FePtNi2 [C2/m] was studied in LAK, where its average volume per atom equals 13.0 A^3/atom.
Within mBJ, Li4GeCO6 [C2] is found to have a harmonic average of the effective mass of holes over crystal directions of 2.708 m_e.
CuAuSn8 [C222] was studied in SevenNet-0 (machine-learned potential), where its compression modulus equals 48 GPa.
Within WC, Fe3Ni2 [C2/m] (uniaxial [001] strain of -2.25%) is found to have a magnetic moment of 1.68 μB/atom. When unstrained Fe0.6Ni0.4 (alloy, Fm-3m) is measured, the saturation moment per atom is 1.8 μB (experimental value quoted from Swartzendruber et al.).
AgCo [P3m1] was studied in DFT-PBEsol, where its calculated energy gap equals 0.00 eV.
Within DFT-PBE, TaNb2VO10 [Amm2] ((100) in-plane biaxial strain of -1%) is found to have a calculated E_g^dir of 2.006 eV.
Within DFT (LDA), ZrTaSiN [R3m] is found to have an electronic density of states near the Fermi level (within about 0.2 eV) of 0.408 states/eV per atom and a ⟨v_F⟩ of 4.255 10⁵ m/s.
PbSi2Ge3 [Cm] was studied in MACE-MPA-0 (machine-learned potential), where its average volume per atom equals 24.6 A^3/atom.
Within DFT-PBE, wurtzite aluminium arsenide [P63mc] is found to have a calculated energy gap of 1.71 eV. Measurements on AlAs (F-43m) find a band gap of 2.23 eV.
Sr2RuTaO6 [P4/mmm] ((001) in-plane biaxial strain of -0.8%) was studied in DFT-r2SCAN, where its ε_⊥ (normal to the (001) plane) equals 0.359 %.
A sheet of GeSb2Se2Te2 (+1% uniaxial strain in its plane, at right angles to a shortest lattice vector) was studied in HSE06@PBE, where its calculated energy gap equals 0.80 eV.
Within SevenNet-0+D3(BJ) (machine-learned potential), Ga4AsSb3 [Amm2] (uniaxial [010] strain of -0.5%) is found to have an average volume per atom of 27.1 A^3/atom.
Rb2Mg8YLuSb8 [C2/m] (+2% biaxial strain in the (001) plane) was studied in PET-OMAD-S (machine-learned potential), where its strain energy equals 5.128 meV/atom and its avg. in-plane stress (+ = tension) equals 1.376 GPa.
Within DFT-r2SCAN, Ni2AsBr [P3m1] (pressurized to 4 GPa) is found to have a D(E_F) of 0.863 states/eV per atom, a ⟨v_F⟩ of 2.170 10⁵ m/s, a spin polarization around the Fermi energy of -52.35 % and a largest local magnetic moment (spin contribution) of 0.948 μB.
Within DFT-PBEsol, Mg3ZnTe4 [Cmmm] is found to have a formation energy from the elements of -0.63 eV/atom.
Cd2SeTe [P3m1] was studied in HSE06@PBE, where its calculated E_g^dir equals 0.815 eV.
alpha-Ga2O3 [R-3c] (-1.2% uniaxial strain along [11-20]) was studied in GFN1-xTB (tight binding), where its average volume per atom equals 10.4 A^3/atom. Experimentally, unstrained Ga2O3 (C2/m) has a volume of 10.44 Å³/atom (273 K, diffraction).
Within DFT-PBEsol, Ti6AlSiC4 [P-6m2] is found to have an a-axis length of 3.048 Å, a unit cell dimension c of 18.01 Å, a volumetric mass density of 4.473 g cm⁻³ and an average nearest-neighbour interatomic distance of 2.201 Å. When Ti3Si0.5Al0.5C2 (alloy, P63/mmc) is measured, the density is 4.35 g/cm³ (polycrystal, 298 K).
CrGa4 [C2/m] ((001) in-plane biaxial strain of +1%) was studied in PET-OMat-S (machine-learned potential) (remark: doubtful: it relaxed to a cell whose proportions differ from the given one's by over 8%), where its strain energy equals 1.566 meV/atom and its avg. in-plane stress (+ = tension) equals 1.585 GPa.
PbHgSSe [P3m1] was studied in DFT-PBE (remark: doubtful: it includes the strain energy of another functional's geometry), where its formation energy from the elements equals -0.22 eV/atom.
K2Bi2Co2O7 [C2/m] was studied in PBE+U, where its average volume per atom equals 19.7 A^3/atom.
Within DFT-PBEsol, Ru7Ag3 [P-6m2] is found to have a calculated energy gap of 0.00 eV.
W2MoGeSi5 [Cm] (+1.5% biaxial strain in the (001) plane, other dimensions held) was studied in DFT-PBE, where its average nearest-neighbour interatomic distance equals 2.626 Å, its distance from silicon to the closest atom in its first coordination shell equals 2.602 Å and its longest center-to-vertex distance in the Si coordination polyhedron equals 2.744 Å.
MgSnO2 [P4mm] was studied in PBE+rVV10L, where its harmonic average of the effective mass of holes over crystal directions equals 1.739 m_e.
Bi2SbGaTe6 [Cm] ((100) in-plane biaxial strain of +1%) was studied in DFT (LDA) (remark: doubtful), where its electronic density of states near the Fermi level (within about 0.2 eV) equals 0.131 states/eV per atom.
Within PET-OMat-S (machine-learned potential), Nb3ZrC2 [Cm] is found to have a polycrystalline shear modulus in the Voigt-Reuss-Hill approximation of 66.06 GPa, a Young's modulus E in the Hill approximation of 176.4 GPa, a Poisson's ratio (Voigt–Reuss–Hill average) of 0.335, a longitudinal acoustic velocity (polycrystalline average) of 6.039 km/s, a S-wave velocity of the polycrystalline material of 3.007 km/s and a Debye temperature from elastic constants of 408.0 K.
Within DFT-PBEsol, a 2D slab of Cr2PbGeI2 is found to have a magnetic moment of 1.36 μB/atom.
A 2D slab of VFeI6 was studied in DFT-PBEsol (remark: doubtful), where its valence band maximum below the vacuum level equals 5.07 eV.
H3Cu2O3Cl [R-3m] (+0.8% biaxial strain in the (10-10) plane) was studied in DFT-PBEsol, where its electronic density of states near the Fermi level (within about 0.4 eV) equals 0.415 states/eV per atom, its strain energy equals 0.265 meV/atom and its avg. in-plane stress (+ = tension) equals 0.732 GPa.
zinc-blende tin monocarbide was studied in HSE06@PBE, where its calculated energy gap equals 1.54 eV.
BaSrZr2O6 [Pmm2] (ε_biax = +1.5% in the (001) plane, all other strains zero) was studied in DFT-r2SCAN (remark: doubtful), where its harmonic average of the effective mass of holes over crystal directions equals 1.421 m_e.
Within DFT-PBEsol, lithium hexafluoromanganate(IV) [Cmmm] is found to have a largest local magnetic moment (spin contribution) of 2.646 μB and an energy relative to the ordered P42/mnm structure of 98.98 meV/atom.